DFT results

We ran r²SCAN+rVV10 on MgCd2Se3 [Imm2] and found that its volume is 27.6 Å3/atom.

When MnRb2F5 [P4/mmm] is calculated with r²SCAN+U, the volume is 18.9 Å3/atom.

When ordered Hg0.25Cd0.75O [Pmn21] is calculated with DFT (r2SCAN), the volume is 16.6 Å3/atom.

When β-lithium metatitanate is calculated with DFT (r2SCAN), the volume is 8.8 Å3/atom. In experiments on Li2TiO3 (C2/c), the volume is 8.86 Å³/atom (diffraction).